| Compound | Symmetry | System | Method | Remark | Result | experiment |
|---|---|---|---|---|---|---|
| SrGa2As2O | R3m | - | r²SCANh | - | static dielectric constant 12.2 | - |
| Cs5TlSc2(BO3)4 | P-1 | - | DD-r²SCANH with spin-orbit coupling | - | lowest direct band-to-band transition energy minus band gap in DD-r2SCANH 0.08 eV | - |
| NaGdTi2O6 | Cmc2_1 | - | r2SCAN | - | mean atomic volume 11.5 Å3/atom | - |
| GaVO4 | Cmcm | - | r²SCAN+U | - | calculated smallest direct band-gap energy Eg,dir 3.64 eV | - |
| Cs2Sn2Te3 | I2_13 | - | r2SCAN | - | ΔEf -0.69 eV per atom | - |
| Na2Si2O5 | Pbcn | - | r²SCAN, of the electrons alone, at long wavelengths | - | optical birefringence 0.008; refractive index (RI) 1.505 | refractive index = 1.5 (orthorhombic, at 589 nm, lower of two listed indices) |
| Ba2MgIrO6 | Fm-3m | (1 1 0) slab | r2SCAN | - | specific surface energy 1.19 J m-2 | - |
| CaYNi2H6 | Fm-3m | - | PBEsol | - | modulus of rigidity 55 GPa; elastic modulus 144 GPa | - |
| K5V10O27F | Pm | gap: HSE06, wavelength: 589, thickness: 500 | r²SCAN with independent particles and HSE06's gap, at long wavelengths | - | long-wavelength refractive index (IPA) 2.01; static birefringence Δn (IPA) 0.086 | - |
| Re2AlB2 | Cmmm | gap: HSE06 | an index that was given by hand | with an index that was given by hand | mask-induced best-focus difference between two pitches 5.1 nm; absorber thickness for OD = 3 at λ = 193 nm 48 nm; dense-line contrast of the mask 96.3 %; film refractive index at 193 nm 2.22; imaginary refractive index k of the film at 193 nm 2.15 | - |
| Ca5Sm2Rh | Cmcm | (0 6 1) slab | PBEsol | - | specific surface energy 0.64 J m-2 | - |
| KCdCl3 | Pnma | - | HSE06 | - | calculated band gap 4.03 eV | - |
| Cu2AgP6 | P21/c | - | r2SCAN | - | ρ 4.60 g/cm³; crystal binding energy relative to isolated atoms 3.57 eV per atom | - |
| Zn3SeS2 | Imm2 | - | HSE06 | - | calculated band gap 2.92 eV | - |
| GaS | R3m | - | r2SCAN | - | mean atomic volume 22.6 Å3/atom | GaS (P63/mmc): volume = 21.57 Å³/atom (diffraction) |
| Sc4SbTeBr4 | P2/m | - | r²SCAN, from the optical spectrum | - | Drude plasma frequency 2.75 eV | - |
| Mg3AlO2 | P63/mmc | - | r2SCAN | - | ρ 2.94 g/cm³; decomposition energy (negative if stable) 128 meV per atom; crystal binding energy relative to isolated atoms 4.26 eV per atom; D(EF) 0.10 per eV per atom | - |
| K2SnNb3O9 | Pmm2 | - | r2SCAN | - | modulus of rigidity 85 GPa; elastic modulus 213 GPa | - |
| GaAlSe3 | R3m | - | r²SCAN+rVV10 | - | calculated band gap 1.78 eV | - |
| BeTe | F-43m | - | an optimally tuned hybrid with spin-orbit coupling | - | calculated band gap 2.78 eV | band gap = 2.8 eV |
| ordered Sn0.5Ge0.5As1.5P0.5 | P2 | (0 1 0) slab | r2SCAN | - | specific surface energy 0.08 J m-2 | - |
| MgHf6N8 | Fm-3m | - | r²SCAN, from the optical spectrum | - | Drude plasma frequency 5.32 eV | - |
| LiMg2AuAs2 | I-42d | - | HSE06 | - | net spin moment 0.00 μB/atom | - |
| NaZnSb | Pnma | - | G0W0 with spin-orbit coupling | - | calculated band gap 0.73 eV | - |